Q: What does r2SCAN give for TaFeSi (space group Pnma)?
A: The bulk modulus is 196 GPa.

Q: What does r2SCAN give for ZrTiAs (zirconium titanium arsenide) (space group I4/mmm, #139)?
A: The minimum over directions of the phonon-limited resistivity ρ at room temperature (r2SCAN, with SOC correction if any) is 15.26 uOhm cm.

Task: estimate the r2SCAN result for CaFeO₄ (calcium ferrate(VI)) (space group I4₁/a, #88).
Answer: elastic shear modulus 36 GPa and modulus of elasticity in tension 94 GPa

Task: estimate the r2SCAN result for the W₄Mg₄La₅NaO₂₄(1 1 1̄) surface (space group Cm, #8).
Answer: surface energy σ 1.07 J/m²

Task: estimate the r2SCAN+U result for BaSrCu₂O₄ (barium strontium copper oxide) (space group P4/mmm, #123).
Answer: Debye average elastic wave velocity (vm) 3.68 km s⁻¹, fastest elastic wave speed in any crystal direction 6.73 km s⁻¹, lowest elastic wave velocity along any direction 2.96 km s⁻¹, polycrystalline acoustic impedance 35.7 MRayl and Cahill's glass limit of the phonon thermal conductivity at room temperature 1.03 W/(m·K)

Task: estimate the HSE06 result for MgBeSn₂As₄ (magnesium beryllium tin arsenide) (space group I4̄, #82).
Answer: calculated VBM–CBM gap 1.27 eV

Task: estimate the the Boltzmann equation for a metal (r2SCAN, scaled by Ziman's formula, with PBEsol's spin-orbit correction) result for Hf3Te2 (space group I4/mmm).
Answer: Ziman resistivity ρe-ph at T = 77 K (r²SCAN plus SOC correction, if any) 13.86 uOhm cm

Task: estimate the r2SCAN result for PrPdAl (space group P-62m).
Answer: theoretical density 7.06 g/cm³, energy above the lowest-energy combination of other phases 8 meV/atom and total DOS at the Fermi energy 0.59 per eV per atom

Task: estimate the r2SCAN result for the (2 1 0) surface plane of CuSc₅S₈ (copper scandium sulfide) (space group F4̄3m, #216).
Answer: surface energy σ 0.67 J/m²

Q: What does r2SCAN give for Ag₄O₃ (silver oxide) (space group I4₁/amd, #141)?
A: The theoretical density is 7.07 g/cm³, the energy above the lowest-energy combination of other phases is 18 meV/atom and the energy of cohesion is 2.98 eV atom⁻¹.

Q: What does r2SCAN give for Ce₆GaS₁₂ (cerium gallium sulfide) (space group R3̄, #148)?
A: The attenuation length at a wavelength of 30.4 nm from time-dependent DFT is 49.2 nm, the attenuation length at a wavelength of 58.4 nm from time-dependent DFT is 13.9 nm, the TDDFT reflectance at 30.4 nm is 0.72 %, the TDDFT reflectance at 58.4 nm is 4.8 % and the absorption length ratio L_abs(30.4 nm)/L_abs(58.4 nm) is 3.5.

Q: What does r2SCAN+U give for clinopyroxene CoSrGe₂O₆?
A: The net spin moment is 0.00 Bohr magnetons per atom.

Task: estimate the r2SCAN+U result for the (101̄4) surface plane of La₂MgNiO₆ (lanthanum magnesium nickel oxide) (space group R3̄, #148) (without spin polarization).
Answer: surface energy σ 1.38 J/m²

Q: What does strained cells' stresses (r2SCAN+rVV10) give for In₂CdGeN₄ (space group I4̄2m, #121)?
A: The longitudinal modulus used as AMSET input is 237 GPa.

Task: estimate the r2SCAN result for LiMgPtGe (lithium magnesium platinum germanide) (space group F4̄3m, #216).
Answer: net spin moment 0.00 Bohr magnetons per atom

Task: estimate the r2SCAN result for ScAl₂Ge₂ (scandium aluminum germanide) (space group P3̄m1, #164) (wavelength: 633, thickness: 10).
Answer: b* component in CIE L*a*b* color space 0.0, CIELAB chroma 2, total solar absorptance of a smooth, flat surface 47 %, T_vis (daylight, 10 nm thick film) 24 %, width of the photon-energy interval showing hyperbolic behaviour 0.42 eV and difference in reflectivity between polarization directions at a wavelength of 633 nm 3 points

Q: What does r2SCAN+U+rVV10 give for FeBrCl (space group Cmc2₁, #36)?
A: The maximum atomic magnetic moment μ_max is 3.61 Bohr magnetons, the μ0M is 0.00 T and the energy advantage of parallel spin alignment over the best alternative arrangement is -1 meV per magnetic atom.

Task: estimate the r2SCAN result for the (211) surface of TaW (space group Pm-3m).
Answer: surface energy σ 3.44 J/m²

Task: estimate the r2SCAN result for Nd2O2(CO3) (space group Cmcm) (remark: 4f moments left out).
Answer: net spin moment 0.00 Bohr magnetons per atom

Q: What does Kwant, on bands from HSE06 with spin-orbit coupling give for cubic antiperovskite Ca₃PN?
A: The peak forward tunneling current density is -5.4 log₁₀ of A/cm², the zero-bias tunneling resistance is 3.4 log₁₀ of Ω cm² and the tunnelling current at a reverse bias of 0.3 V is -1.7 log₁₀ of A/cm².

Task: estimate the DD-r2SCANH with spin-orbit coupling result for Ca₃SnTe₄ (calcium tin telluride) (space group P4/mmm, #123).
Answer: Eg^dir − Eg (DD-r2SCANH) 0.00 eV

Task: estimate the r2SCAN+rVV10 result for LiBS₃ (space group P2₁/c, #14).
Answer: net spin moment 0.00 Bohr magnetons per atom

Task: estimate the HSE06 result for Ag₆Si₂O₇ (silver pyrosilicate) (space group P2/c, #13).
Answer: volume 14.0 A^3/atom
In experiments on it, the volume is 13.57 Å³/atom (diffraction).

Task: estimate the r2SCAN+rVV10 result for CuSn₂Sb₃ (copper tin antimonide) (space group P3m1, #156).
Answer: width of the photon-energy interval showing hyperbolic behaviour 0.00 eV, CIELAB chroma 5, L* value 80.3, a* 2, b* component in CIE L*a*b* color space -4 and minimum ħω_p over polarizations 4.44 eV

Q: What does r2SCAN give for ScSrIO₆ (space group P312, #149)?
A: The bulk modulus is 92 GPa.

Task: estimate the PBEsol result for the (0001) surface plane of Ta₂Cr₂C₃ (tantalum chromium carbide) (space group R3̄m, #166) (without spin polarization).
Answer: surface energy σ 2.31 J/m²

Task: estimate the r2SCAN, from the optical spectrum result for La₇Pb₃O₂ (lanthanum lead oxide) (space group Cmmm, #65).
Answer: ωp,intra 3.18 eV

Q: What does Boltzmann equation in PET-MAD, on a structure that the potential relaxed and DFT didn't give for HgCd4S5 (space group R3m) (temperature: 300)?
A: The coherence fraction κC/κL at room temperature (MLIP, BTE) is 5.78 %, the relative weight of the four-phonon channel in the scattering of phonons that carry heat, from MLIP-based Boltzmann transport at room temperature is 27.9 %, the phonon mean-free-path at a normalised accumulated thermal conductivity of 0.5 at room temperature (Peierls–Boltzmann equation, ML interatomic potential) is 18.6 nm, the lattice contribution to the a-axis thermal conductivity at room temperature (MLFF + BTE) is 2.97 W/(m·K), the b-axis lattice thermal conductivity at room temperature (machine-learned interatomic potential, phonon BTE) is 2.97 W/(m·K) and the κL along c at room temperature (MLIP-BTE) is 1.39 W/(m·K).

Q: What does r2SCAN give for Y3IrO7 (space group Cmcm)?
A: The heat of formation is -2.94 eV atom⁻¹.

Q: What does r2SCAN give for magnesium aluminate spinel (space group Fd3̄m, #227)?
A: The κL along the highest-κ direction at room temperature (r2SCAN, BTE) is 35.73 W/(m·K).

Q: What does r2SCAN give for ZrCuSiAs-type LaMnAsO (space group P4/nmm)?
A: The net spin moment is 0.00 Bohr magnetons per atom.

Task: estimate the HSE06, on the structure from r2SCAN, of the electrons alone, at long wavelengths result for YZr₅O₁₂ (yttrium zirconium oxide) (space group P1, #1).
Answer: optical birefringence 0.266 and index of refraction 2.228